DFT results

crystal & space group & functional & remark & result & experimental value \\
\hline
Cd4ZnS5 & I-4m2 & TASK & - & harmonic mean of the directional hole effective masses 0.473 m_0 & - \\
Sc$_{2}$Al$_{3}$N$_{5}$ & No. 44 & r2SCAN meta-GGA & doubtful & harmonic mean of the directional hole effective masses 4.304 m_0 & - \\
In$_{2}$SeS & No. 10 & MGGAC & - & harmonic mean of the directional hole effective masses 0.678 m_0 & - \\
SrMg$_{2}$P$_{2}$O$_{8}$ & No. 148 & r2SCAN+D4 & doubtful & harmonic mean of the directional hole effective masses 2.403 m_0 & - \\
NaLiCd$_{3}$O$_{4}$ & No. 8 & DFT (PBEsol) & doubtful & harmonic mean of the directional hole effective masses 0.553 m_0 & - \\
Ca$_{2}$CrSbO$_{6}$ & No. 12 & r2SCAN meta-GGA & - & harmonic mean of the directional hole effective masses 2.288 m_0; polycrystalline shear modulus in the Voigt-Reuss-Hill approximation 87.85 GPa; Young's modulus E in the Hill approximation 226.2 GPa; maximum spin magnetic moment on a single atom 2.549 μ_B; ν$_{H}$ 0.288; longitudinal sound velocity v$_{l}$ (polycrystalline) 7.645 km/s & Ca2CrSbO6 (P21/c): ordered moment = 2.6 μB (for Cr, low-temperature neutron powder diffraction) \\
Pb3HgSn2S6 & C2/m & DFT (PBEsol) & doubtful: the gap is so narrow that the bands may be inverted & harmonic mean of the directional hole effective masses 0.130 m_0 & - \\
PbZn4Te2Se3 & Cm & r2SCAN meta-GGA & - & harmonic mean of the directional hole effective masses 0.840 m_0; polycrystalline shear modulus in the Voigt-Reuss-Hill approximation 15.27 GPa; Young's modulus E in the Hill approximation 41.17 GPa; ν$_{H}$ 0.348; longitudinal sound velocity v$_{l}$ (polycrystalline) 3.358 km/s & - \\
PbB$_{2}$Se$_{3}$S & No. 5 & TASK & - & harmonic mean of the directional hole effective masses 0.503 m_0 & - \\
YScCu$_{2}$O$_{4}$ & No. 164 & LDA+U & doubtful & harmonic mean of the directional hole effective masses 4.963 m_0 & - \\
InBN$_{2}$ & No. 115 & r2SCAN+rVV10 & - & harmonic mean of the directional hole effective masses 0.342 m_0 & - \\
Sr$_{2}$SCl$_{2}$ & No. 164 & optB88-vdW & doubtful: it relaxed to a cell whose proportions differ from the given one's by over 8% & harmonic mean of the directional hole effective masses 1.159 m_0; polycrystalline shear modulus in the Voigt-Reuss-Hill approximation 15.41 GPa; Young's modulus E in the Hill approximation 40.33 GPa; elastic stiffness coefficient c$_{11}$ 65.49 GPa; elastic stiffness coefficient c$_{12}$ 30.65 GPa & - \\